LaCu3O4 (space group Pm-3n) / PBEsol / volume: 11.6 Å^3/atom
Cd3Pb2SeTe4 (space group I4mm) / PBEsol / volume: 28.8 Å^3/atom
Pb2SnS3 (space group Pmmn) / rMS-RPBEl / volume: 27.2 Å^3/atom
stannite CZGSe / HISS+SOC / volume: 21.8 Å^3/atom; vs experiment: volume = 21.73 Å³/atom (diffraction)
Z-phase CrNbN / rMS-RPBEl / volume: 11.1 Å^3/atom; vs experiment: volume = 11.36 Å³/atom (diffraction)
GaTiH6 (space group R-3m) / PBEsol / volume: 6.3 Å^3/atom
Tl2LiMnH6 (space group P-3m1), at 4 GPa / PBEsol / volume: 10.1 Å^3/atom
Al2In4P3Sb2As (space group R3), -2.25% biaxial strain in the (10-10) plane / HSE06 / volume: 26.2 Å^3/atom
SnLa4Se3 (space group I4/mmm) / PBEsol / volume: 29.0 Å^3/atom
Hf11Ru (space group Immm), -2.4% biaxial strain in the (010) plane / PBEsol / volume: 20.4 Å^3/atom
BiInCu2Ni2 (space group P-6m2) / HSE06 / volume: 15.2 Å^3/atom
PbGe2Si5 (space group Pmm2), +2.4% uniaxial strain along [001] / GFN1-xTB (tight binding) / volume: 24.7 Å^3/atom
SnV7 (space group I4/mmm) / PBEsol / volume: 13.9 Å^3/atom
Al3Co2Ti3 (space group P-62m) / r2SCAN / volume: 14.5 Å^3/atom
ZnCr3 (space group Cmmm) / r2SCAN / volume: 11.8 Å^3/atom
AuScHg (space group P63/mmc) / PBEsol / volume: 19.3 Å^3/atom